Calculated properties

r2SCAN meta-GGA predicts that tetragonal potassium mercury tin selenide (K2HgSnSe4) (space group I-42m, tetragonal) (at 1 gigapascals) has a unit cell dimension a of 7.994 Å, a cell length c of 6.989 Å, a density of 5.305 g/cm³, an average nearest-neighbor distance of 2.775 Å, a shortest bond length from Se to its first coordination sphere of 2.550 Å and a maximum distance from Se to its first-shell neighbors of 2.722 Å. In the lab, K2HgSnSe4 (tetragonal) at ambient pressure shows a density of 5.237 g/cm³ (calculated from X-ray cell). In the lab, K2HgSnSe4 (I-42m) at ambient pressure shows a = 8.068, c = 6.95 Å (diffraction).
r2SCAN meta-GGA gives orthorhombic sodium indium phosphide (Na3InP2) (space group Ibam, orthorhombic) (under biaxial strain of -2% in the (001) plane) a unit cell dimension a of 6.553 Å, a length of lattice vector b of 13.49 Å, a cell length c of 6.550 Å, a density of 2.819 g/cm³, an average nearest-neighbor distance of 2.717 Å and a shortest bond length from Na to its first coordination sphere of 2.796 Å.
r2SCAN meta-GGA predicts that Y2CSe (space group P63/mmc) has a unit cell dimension a of 3.765 Å, a cell length c of 13.25 Å, a density of 5.487 g/cm³ and an average nearest-neighbor distance of 2.647 Å.
r2SCAN+rVV10 gives BN (space group P-6m2) a unit cell dimension a of 2.500 Å, a density of 2.340 g/cm³, an average nearest-neighbor distance of 1.444 Å, a shortest bond length from B to its first coordination sphere of 1.444 Å and a maximum distance from B to its first-shell neighbors of 1.444 Å. As measured, BN (P-6m2) has a = 2.504, c = 6.661 Å (α, hexagonal). As measured, BN (phase not stated) has a density of 2.27 g/cm³ (theoretical full density, non-cubic form).
r2SCAN meta-GGA gives monoclinic MgGeP2O8 (space group C2/m, monoclinic) (+2% [001] uniaxial strain) a unit cell dimension a of 7.666 Å, a length of lattice vector b of 5.130 Å, a cell length c of 6.489 Å, a density of 3.735 g/cm³, an average nearest-neighbor distance of 1.591 Å and a shortest bond length from Mg to its first coordination sphere of 1.964 Å.
r2SCAN meta-GGA predicts that tetragonal cadmium mercury zinc sulfide (CdHgZn2S4) (space group P-42m, tetragonal) has a unit cell dimension a of 5.595 Å, a cell length c of 5.732 Å, a density of 5.293 g/cm³ and an average nearest-neighbor distance of 2.399 Å.
r2SCAN meta-GGA gives orthorhombic Sr2Ru4Si3Ge (space group Amm2, orthorhombic) (at 10 gigapascals) a unit cell dimension a of 5.923 Å, a length of lattice vector b of 5.920 Å, a cell length c of 9.636 Å, a density of 7.239 g/cm³, an average nearest-neighbor distance of 2.513 Å and a shortest bond length from Ru to its first coordination sphere of 2.333 Å.
r2SCAN meta-GGA predicts that monoclinic Ag2In2Se3S (space group Pm, monoclinic) (-1% [010] uniaxial strain) has a unit cell dimension a of 6.022 Å, a length of lattice vector b of 4.262 Å, a cell length c of 8.555 Å, a density of 5.403 g/cm³, an average nearest-neighbor distance of 2.510 Å and a shortest bond length from S to its first coordination sphere of 2.396 Å.
HSE06 hybrid DFT predicts that AuCrS2 (space group R-3m) (+2% biaxial strain in the (10-10) plane) has a unit cell dimension a of 3.529 Å, a cell length c of 21.70 Å, a density of 6.543 g/cm³, an average nearest-neighbor distance of 2.355 Å, a shortest bond length from Cr to its first coordination sphere of 2.409 Å and a maximum distance from Cr to its first-shell neighbors of 2.430 Å. In experiments on unstrained AuCrS2 (R-3m), a = 3.502, c = 21.531 Å (powder X-ray diffraction).
r2SCAN meta-GGA gives InGa6P7 (space group R3m) (at 2 GPa) a unit cell dimension a of 3.868 Å, a cell length c of 66.55 Å, a density of 4.332 g/cm³, an average nearest-neighbor distance of 2.351 Å, a shortest bond length from Ga to its first coordination sphere of 2.329 Å and a maximum distance from Ga to its first-shell neighbors of 2.361 Å.
r2SCAN meta-GGA predicts that tetragonal barium titanium nitride (BaTiN2) (space group P4/nmm, tetragonal) has a unit cell dimension a of 3.985 Å, a cell length c of 8.040 Å, a density of 5.546 g/cm³ and an average nearest-neighbor distance of 2.136 Å.
r2SCAN meta-GGA predicts that SbInO3 (space group Pna21) has a unit cell dimension a of 5.944 Å, a length of lattice vector b of 5.390 Å, a cell length c of 8.633 Å, a density of 6.835 g/cm³ and an average nearest-neighbor distance of 2.067 Å.
r2SCAN meta-GGA predicts that orthorhombic scandium aluminum nitride (ScAlN2) (space group Pmmn, orthorhombic) has a unit cell dimension a of 3.007 Å, a length of lattice vector b of 4.382 Å, a cell length c of 6.020 Å, a density of 4.185 g/cm³ and an average nearest-neighbor distance of 2.075 Å.
r2SCAN meta-GGA predicts that rhombohedral lithium tantalum oxide (Li7TaO6) (space group R3, rhombohedral) has a unit cell dimension a of 5.516 Å, a cell length c of 14.57 Å, a density of 4.222 g/cm³ and an average nearest-neighbor distance of 1.916 Å.
r2SCAN meta-GGA gives B2 CoGa a unit cell dimension a of 2.844 Å, a density of 9.287 g/cm³ and an average nearest-neighbor distance of 2.463 Å. When it is measured, a = 2.88 Å (CsCl type).
r2SCAN meta-GGA predicts that 8H-ZnS (space group P63mc) (at 3 GPa) has a unit cell dimension a of 3.764 Å, a cell length c of 24.63 Å, a density of 4.283 g/cm³, an average nearest-neighbor distance of 2.306 Å, a shortest bond length from S to its first coordination sphere of 2.305 Å and a maximum distance from S to its first-shell neighbors of 2.310 Å. Experiment gives ZnS (8H, P63mc) at ambient pressure a = 3.82, c = 24.96 Å. Experiment gives ZnS (β, hexagonal 6mm, P63mc) at ambient pressure a density of 4.1 g/cm³ (single crystal).